PBEsol predicts that TiSnO$_{4}$ (Cmmm, No. 65) has a volume of 11.3 Å³/atom.
PBE predicts that a Zn substitutional on Al in RhCuAl$_{4}$ (I422, No. 97) (1 in 16) has a substitution energy of 0.48 eV.
PBE gives In$_{2}$AlP$_{2}$As (P3m1, No. 156) an energy of formation of -0.33 eV/atom.
BLYP gives a neutral Nb monovacancy in ferroelectric lithium niobate (40-atom cell) a net spin moment of the cell of 4.997 μB and a largest spin moment on one atom of 0.819 μB.
HSE06@PBE predicts that the (1 1 0) facet of ordered Si$_{0.5}$Sn$_{0.5}$ (F$\bar{4}$3m, No. 216) (6.4 Å film, hydrogen-capped) has a calculated band gap of 2.03 eV.
HSE06 gives the (010) surface of CdZnO2 (Cm) (5.1 Å film) a calculated band gap of 2.41 eV.
In the lab, Hg (P21/c) shows a volume of 45.13 Å³/atom (diffraction). PET-OMAD-S (machine-learned potential) gives β-mercury (I4/mmm, No. 139) (remark: doubtful: it relaxed to a cell whose proportions differ from the given one's by over 8%) a volume of 23.8 Å³/atom.
In the lab, C (Fd-3m) shows a smallest direct gap of 7.2 eV (diamond, 298 K). HSE06@PBE predicts that cubic diamond (carbon) has a calculated smallest direct gap of 6.934 eV.